Calculated properties

Tm3Ru2 [I4/mmm] was studied in r²SCAN, where its density equals 11.10 g/cm³ and its Fermi-level density of states equals 0.414 per eV per atom. Within r2SCAN+rVV10, a (010)-oriented Sr4Pt surface [Cmce] is found to have a γ_surf of 0.40 J/m². TiNiSi-type LaPtSn [Pnma] was studied in r²SCAN, where its atomic volume equals 24.2 Å³ per atom. As measured, it has a volume of 23.63 Å³/atom (diffraction). Within r²SCAN, BeSiB2P4 [I-4] is found to have an atomic volume of 14.0 Å³ per atom. Within r²SCAN, LaTi6N9 [P-31m] is found to have an enthalpy of formation of -1.69 eV per atom. calcite-type CrBO3 was studied in r²SCAN, where its density equals 4.26 g/cm³, its energy relative to competing phases equals -35 meV/atom and its cohesive energy equals 6.16 eV per atom. Within r2SCAN+U, Sc3IrV4O16 [C2/m] is found to have an enthalpy of formation of -2.71 eV per atom. Within HSE, cubic antiperovskite Sr3SiO [Pm-3m] is found to have a theoretical bandgap of 0.25 eV. In the lab, Sr3SiO (Pnma) shows a band gap of 0.84 eV (powder, diffuse reflectance). KBa15Sr7GdAs16 [P1] was studied in r2SCANh, where its theoretical smallest valence-to-conduction band separation at the same k-point equals 1.50 eV, its density equals 4.13 g/cm³ and its energy relative to competing phases equals 79 meV/atom. Within r²SCAN, Heusler Rh2MnSi is found to have a maximum local moment m_max of 3.82 μ_B, a net magnetization of 1.11 T, a magnitude of the spin polarisation P at the Fermi energy of 85 % and an energetic preference for ferromagnetism over the lowest-lying alternative ordering of 96 meV per magnetic atom. Within HSE06, as a correction to r2SCAN+rVV10, the (001) surface of CsAl3Sb2Te2 [I-4m2] is found to have a HSE06-calculated ionization energy (IE) of 1.94 eV and an electron affinity (EA) from the HSE06 hybrid functional of 0.12 eV. Within r2SCAN+rVV10, Mg3WN4 [Pm] is found to have an enthalpy of formation of -1.08 eV per atom.